{"compound": "monoclinic ZnCdSn2P2As2", "space_group": "#5", "system": "under uniaxial strain of +3% in the [001] direction, other dimensions fixed", "method": "MS1", "calculated lowest direct bandgap [eV]": 0.225}
{"compound": "hexagonal lanthanum lithium oxide (LaLiO2)", "space_group": "#194", "method": "DFT-PBEsol", "calculated lowest direct bandgap [eV]": 3.332}
{"compound": "rhombohedral Mg2Cd3SSe4", "space_group": "#160", "method": "DFT-HSE06", "calculated lowest direct bandgap [eV]": 2.031}
{"compound": "tetragonal magnesium copper aluminum selenide (Mg2CuAlSe4)", "space_group": "#121", "system": "biaxially strained by +3% in the (100) plane, cell otherwise fixed", "method": "DFT-HSE06", "calculated lowest direct bandgap [eV]": 2.487, "E(ε) − E(0) [meV atom⁻¹]": 15.39, "average in-plane stress (σxx + σyy)/2 (tensile > 0) [GPa]": 3.197}
{"compound": "tetragonal silver copper chloride (Ag3CuCl4)", "space_group": "#121", "method": "SOGGA11-X", "calculated lowest direct bandgap [eV]": 4.188}
{"compound": "InSbS3", "space_group": "Cmc21", "system": "+2.4% uniaxial strain along [010], other dimensions held", "method": "DFT (LDA)", "calculated lowest direct bandgap [eV]": 1.143}
{"compound": "monoclinic RbKP2F8", "space_group": "#5", "method": "HISS+SOC", "calculated lowest direct bandgap [eV]": 6.987}
{"compound": "tetragonal gold aluminum selenide (AuAlSe2)", "space_group": "#84", "method": "DFT-HSE06", "calculated lowest direct bandgap [eV]": 4.089}
{"compound": "trigonal TiSi3C4", "space_group": "#156", "system": "under uniaxial strain of +2.4% in the [0001] direction, other dimensions fixed", "method": "AM05", "calculated lowest direct bandgap [eV]": 1.245}
{"compound": "wurtzite zinc(II) sulfide", "space_group": "#186", "system": "uniaxially strained by -3% along [1-100]", "method": "DFT-HSE06", "calculated lowest direct bandgap [eV]": 3.367, "experiment": "unstrained ZnS (2H, P63mc): band gap 3.91 eV (2 K, gap at Gamma)"}
{"compound": "hexagonal ZrS2 (zirconium(IV) sulfide)", "space_group": "#186", "system": "uniaxially strained by +3% along [11-20]", "method": "DFT-r2SCAN", "calculated lowest direct bandgap [eV]": 1.756}
{"compound": "orthorhombic Al4P2AsSb", "space_group": "#25", "system": "at 1 GPa", "method": "rSCAN", "calculated lowest direct bandgap [eV]": 0.996}
{"compound": "trigonal strontium cadmium oxide (SrCdO2)", "space_group": "#152", "method": "DFT (LDA)", "calculated lowest direct bandgap [eV]": 1.540}
{"compound": "HP-clinoenstatite magnesium metasilicate", "system": "biaxially strained by -2.25% in the (001) plane, cell otherwise fixed", "method": "MS1", "calculated lowest direct bandgap [eV]": 5.750, "experiment": "unstrained MgSiO3 (enstatite, Pbca): band gap 8.8 eV (300 K, normal-incidence specular reflectance)"}
{"compound": "hydrogen bromide phase III", "system": "at 1 GPa", "method": "HSE06+D3", "calculated lowest direct bandgap [eV]": 5.995}
{"compound": "rhombohedral lead mercury tin sulfide (Pb3HgSnS5)", "space_group": "#160", "method": "LC-ωPBE", "calculated lowest direct bandgap [eV]": 4.482}
{"compound": "cubic magnesium beryllium telluride (Mg3BeTe4)", "space_group": "#215", "method": "r2SCANh", "calculated lowest direct bandgap [eV]": 3.486}
{"compound": "Ag3PO4", "space_group": "P-3m1", "system": "+0.5% uniaxial strain along [11-20]", "method": "mTASK", "calculated lowest direct bandgap [eV]": 1.888}
{"compound": "rhombohedral potassium sodium copper phosphide (KNa2Cu3P2)", "space_group": "#166", "method": "DFT-HSE06", "calculated lowest direct bandgap [eV]": 1.495, "directionally averaged hole effective mass (harmonic mean) [m_e]": 0.455}
{"compound": "tetragonal LaSO", "space_group": "#139", "method": "DFT-r2SCAN", "calculated lowest direct bandgap [eV]": 2.252}
{"compound": "tetragonal strontium scandium oxide (Sr3Sc2O6)", "space_group": "#139", "system": "-1.2% (001) biaxial strain", "method": "DFT-HSE06", "calculated lowest direct bandgap [eV]": 4.001}
{"compound": "chalcopyrite silver aluminum disulfide", "space_group": "#122", "system": "+2.4% (001) biaxial strain", "method": "DFT-HSE06", "calculated lowest direct bandgap [eV]": 3.167, "E(ε) − E(0) [meV atom⁻¹]": 4.254, "average in-plane stress (σxx + σyy)/2 (tensile > 0) [GPa]": 1.459, "experiment": "unstrained AgAlS2 (I-42d): band gap 3.13 eV (single crystal, room-temperature gap)"}
{"compound": "Ge3Si7", "space_group": "R3m", "system": "+1.5% biaxial strain in the (0001) plane", "method": "DFT-HSE06", "calculated lowest direct bandgap [eV]": 1.454, "E(ε) − E(0) [meV atom⁻¹]": 6.244, "average in-plane stress (σxx + σyy)/2 (tensile > 0) [GPa]": 3.118}
{"compound": "orthorhombic barium lead selenide (BaPb3Se4)", "space_group": "#65", "system": "in the BaPb3S4 lattice", "method": "DFT-HSE06", "calculated lowest direct bandgap [eV]": 0.996}
{"compound": "monoclinic AgBO2 (silver metaborate)", "space_group": "#9", "method": "GW (G0W0 from r2SCAN)", "calculated lowest direct bandgap [eV]": 3.297}
{"compound": "tetragonal Ba2MgSe2I2", "space_group": "#139", "method": "PBEsol+D3(BJ)", "calculated lowest direct bandgap [eV]": 2.147}
{"compound": "trigonal ZrSSe", "space_group": "#156", "method": "rSCAN", "calculated lowest direct bandgap [eV]": 0.982}
{"compound": "trigonal W4Se5Te3", "space_group": "#156", "system": "uniaxially strained by +1% along [1-100]", "method": "DFT (LDA)", "calculated lowest direct bandgap [eV]": 0.489}
{"compound": "orthorhombic calcium lead hafnium oxide (CaPbHf2O6)", "space_group": "#44", "system": "biaxially strained by +3% in the (100) plane, cell otherwise fixed", "method": "DFT-PBEsol", "calculated lowest direct bandgap [eV]": 3.316}
{"compound": "Cs2AgBiCl6 double perovskite", "space_group": "Fm-3m", "method": "DFT-HSE06", "calculated lowest direct bandgap [eV]": 3.909}
{"compound": "ScInGa2N4", "space_group": "P2/m", "system": "+3% uniaxial strain along [001]", "method": "DFT-HSE06", "calculated lowest direct bandgap [eV]": 1.911}
{"compound": "tetragonal AgPbTeF", "space_group": "#129", "system": "at 6 GPa", "method": "WC", "calculated lowest direct bandgap [eV]": 1.500}